Computed values

r2SCAN+D4 run on rhombohedral V6WSe11S3 (R3, no. 146) (remark: the magnetic order is undecided) finished: net moment = 0.00 μB per atom
r2SCAN+rVV10 run on rhombohedral Co2Zr25Br48 (R3m, no. 160) finished: volume = 24.7 Å³ per atom
r²SCAN run on orthorhombic KGdOF2 (Pnma, no. 62), (100) surface finished: ionization potential = 4.54 eV
learned potential, on a structure that it relaxed and DFT didn't run on monoclinic Fe2Pt3Al (P21/m, no. 11), (001) surface, slab: large finished: adsorption energy of O by a learned potential, on a structure that it relaxed and DFT didn't = -0.33 eV
r2SCAN+U run on tetragonal Mg3W2O10 (P42/mnm, no. 136) finished: energy of formation = -2.31 eV per atom
r²SCAN run on La3CBi (Pnma), (101) surface finished: surface energy = 0.76 J/m²
r²SCAN run on orthorhombic NaMg2Zr2TaN6 (Fddd, no. 70), (131) surface finished: surface energy = 1.21 J/m²
r²SCAN run on CdTi4(AsO4)6 (P21/c) finished: volume = 14.3 Å³ per atom
r2SCAN+rVV10 run on As2S3 (Pmn21), (010) surface finished: ionization potential = 6.12 eV
r²SCAN run on La2LuAlSi2O10 (P-1) finished: theoretical band gap = 5.06 eV
HSE run on tetragonal InS (I4/mmm, no. 139) finished: theoretical least direct gap = 1.74 eV [experiment: InS (orthorhombic, Pnnm): smallest direct gap = 2.58 eV (single crystal, 10 K, optical absorption)]
r²SCAN run on monoclinic Ta5AlC6 (C2/m, no. 12) finished: density = 12.79 g/cm³, energy above competing phases = 45 meV/atom, cohesive energy = 7.98 eV/atom, states at Fermi level = 0.24 per eV per atom